According to PBE+U, Ba3MnO4F [No. 15] has a cell length a of 13.99 Å, a b-axis length of 7.396 Å, a lattice parameter c of 7.206 Å and a lattice angle β of the conventional cell of 120.4 deg. At the PBEsol level, Ge2Sn3Si3 [No. 160] (at 0.5 GPa) shows a cell length a of 4.176 Å, a lattice parameter c of 40.88 Å, a crystallographic density Dx of 4.725 g cm⁻³, a nearest-neighbor distance averaged over all atoms of 2.508 Å, a minimum first-shell distance around Sn of 2.571 Å and a distance from tin to the furthest atom in its first coordination sphere of 2.648 Å. At the rev-vdW-DF2 level, MoReSe4 [No. 187] shows a cell length a of 3.306 Å, a lattice parameter c of 12.85 Å, a crystallographic density Dx of 8.162 g cm⁻³, a nearest-neighbor distance averaged over all atoms of 2.537 Å, a minimum first-shell distance around Se of 2.532 Å and a distance from selenium to the furthest atom in its first coordination sphere of 2.542 Å. According to PBE, CuBiOTe [P4/nmm] (-1% biaxial strain in the (001) plane) has a cell length a of 4.020 Å, a lattice parameter c of 9.838 Å, a crystallographic density Dx of 8.692 g cm⁻³, a nearest-neighbor distance averaged over all atoms of 2.517 Å, a minimum first-shell distance around Bi of 2.366 Å and a distance from bismuth to the furthest atom in its first coordination sphere of 2.366 Å. As measured, unstrained CuBiOTe (P4/nmm) has a = 4.039, c = 9.527 Å (293 K, neutron powder diffraction). At the PBEsol level, Re3O4 [R-3m] (at 9 GPa) shows a cell length a of 5.117 Å, a lattice parameter c of 18.64 Å, a crystallographic density Dx of 14.68 g cm⁻³, a nearest-neighbor distance averaged over all atoms of 2.035 Å, a minimum first-shell distance around O of 1.966 Å and a distance from oxygen to the furthest atom in its first coordination sphere of 2.147 Å. At the PBE level, Zr3CN2 [No. 12] shows a cell length a of 17.01 Å, a b-axis length of 3.278 Å, a lattice parameter c of 5.683 Å, a crystallographic density Dx of 6.973 g cm⁻³, a nearest-neighbor distance averaged over all atoms of 2.302 Å and a lattice angle β of the conventional cell of 109.4 deg. According to PBE, Mg3La3TlGa2 [P-6] has a cell length a of 7.714 Å, a lattice parameter c of 4.696 Å, a crystallographic density Dx of 5.719 g cm⁻³ and a nearest-neighbor distance averaged over all atoms of 3.065 Å. According to r2SCAN+rVV10, graphite (C) [No. 194] has a cell length a of 2.455 Å, a lattice parameter c of 6.665 Å, a crystallographic density Dx of 2.292 g cm⁻³, a nearest-neighbor distance averaged over all atoms of 1.418 Å, a minimum first-shell distance around C of 1.418 Å and a distance from carbon to the furthest atom in its first coordination sphere of 1.418 Å. In experiments on it, a = 2.461, c = 6.708 Å (graphite) and the density is 3.52 g/cm³ (hexagonal diamond (lonsdaleite, 2H), theoretical density from lattice constants). According to PBE, FeNi3B3 [No. 9] has a cell length a of 6.373 Å, a b-axis length of 4.915 Å, a lattice parameter c of 7.793 Å, a crystallographic density Dx of 7.348 g cm⁻³, a nearest-neighbor distance averaged over all atoms of 1.984 Å and a lattice angle β of the conventional cell of 101.8 deg. At the PBE+U level, Na3Eu3GaAs4 [P63mc] shows a cell length a of 9.654 Å and a lattice parameter c of 7.498 Å. According to r2SCAN, BaCaZr2O6 [Fm-3m] has a cell length a of 8.321 Å, a crystallographic density Dx of 5.255 g cm⁻³ and a nearest-neighbor distance averaged over all atoms of 2.253 Å. According to rev-vdW-DF2, CaInNH2 [No. 187] (at 1 GPa) has a cell length a of 3.522 Å, a lattice parameter c of 8.772 Å, a crystallographic density Dx of 3.011 g cm⁻³, a nearest-neighbor distance averaged over all atoms of 2.187 Å, a minimum first-shell distance around Ca of 2.329 Å and a distance from calcium to the furthest atom in its first coordination sphere of 2.329 Å. At the PBE level, Sc5In2N7 [No. 166] shows a cell length a of 3.246 Å, a lattice parameter c of 55.06 Å, a crystallographic density Dx of 5.478 g cm⁻³, a nearest-neighbor distance averaged over all atoms of 2.271 Å, a minimum first-shell distance around N of 2.251 Å and a distance from nitrogen to the furthest atom in its first coordination sphere of 2.334 Å. At the PBE+D3(BJ) level, TaSnS4 [P2/m] shows a cell length a of 5.633 Å, a b-axis length of 3.513 Å, a lattice parameter c of 6.466 Å, a crystallographic density Dx of 5.553 g cm⁻³, a nearest-neighbor distance averaged over all atoms of 2.487 Å and a lattice angle β of the conventional cell of 90.96 deg. According to PBE, Fe5NiO8 [No. 166] (remark: not the ground state; doubtful) has a cell length a of 5.758 Å, a lattice parameter c of 14.41 Å, a crystallographic density Dx of 5.608 g cm⁻³ and a nearest-neighbor distance averaged over all atoms of 1.930 Å. At the PBEsol level, Mn2CoPtNi4 [No. 25] shows a cell length a of 3.551 Å, a b-axis length of 3.560 Å, a lattice parameter c of 7.173 Å, a crystallographic density Dx of 10.96 g cm⁻³ and a nearest-neighbor distance averaged over all atoms of 2.483 Å. At the PBEsol level, B20 CoSi shows a cell length a of 4.399 Å, a crystallographic density Dx of 6.791 g cm⁻³, a nearest-neighbor distance averaged over all atoms of 2.305 Å and a shortest Co nearest-neighbor distance of 2.305 Å. In the lab, CoSi (P213) shows a = 4.447 Å (FeSi type (B20), X-ray diffraction) and a density of 6.65 g/cm³ (cubic). At the PBE level, HfWO4 [No. 7] (+1% biaxial strain in the (001) plane) shows a cell length a of 5.112 Å, a b-axis length of 5.120 Å, a lattice parameter c of 5.283 Å, a crystallographic density Dx of 10.49 g cm⁻³, a nearest-neighbor distance averaged over all atoms of 2.065 Å and a minimum first-shell distance around W of 1.992 Å. At the PBEsol level, TaGeSi [No. 153] shows a cell length a of 4.853 Å, a lattice parameter c of 6.644 Å, a crystallographic density Dx of 10.35 g cm⁻³ and a nearest-neighbor distance averaged over all atoms of 2.608 Å. According to PBEsol, La2IrAuSi2 [No. 44] (-3% uniaxial strain along [100]) has a cell length a of 4.100 Å, a b-axis length of 4.299 Å, a lattice parameter c of 14.75 Å, a crystallographic density Dx of 9.239 g cm⁻³, a nearest-neighbor distance averaged over all atoms of 2.665 Å and a minimum first-shell distance around Au of 2.498 Å. According to PBEsol, In4Al2P3Sb3 [No. 8] (+3% biaxial strain in the (001) plane) has a cell length a of 19.21 Å, a b-axis length of 4.438 Å, a lattice parameter c of 8.399 Å, a crystallographic density Dx of 4.639 g cm⁻³, a nearest-neighbor distance averaged over all atoms of 2.590 Å and a minimum first-shell distance around In of 2.572 Å. According to PBEsol, RuCoSi4 [R-3m] (at 2 GPa) has a cell length a of 3.728 Å, a lattice parameter c of 20.15 Å, a crystallographic density Dx of 5.595 g cm⁻³, a nearest-neighbor distance averaged over all atoms of 2.294 Å, a minimum first-shell distance around Ru of 2.424 Å and a distance from ruthenium to the furthest atom in its first coordination sphere of 2.528 Å. At the LDA level, DyY [No. 187] (+1.6% uniaxial strain along [0001]) shows a cell length a of 3.466 Å, a lattice parameter c of 5.589 Å, a crystallographic density Dx of 7.179 g cm⁻³, a nearest-neighbor distance averaged over all atoms of 3.437 Å, a minimum first-shell distance around Dy of 3.437 Å and a distance from dysprosium to the furthest atom in its first coordination sphere of 3.466 Å. At the r2SCAN level, cubic Rb3Bi shows a cell length a of 9.000 Å, a crystallographic density Dx of 4.240 g cm⁻³, a nearest-neighbor distance averaged over all atoms of 3.897 Å, a minimum first-shell distance around Bi of 3.897 Å and a distance from bismuth to the furthest atom in its first coordination sphere of 3.897 Å. Experimentally, Rb3Bi (Fm-3m) has a = 8.98 Å (BiF3 type, high-temperature phase, above 503 K) and a density of 4.27 g/cm³ (cubic, X-ray density).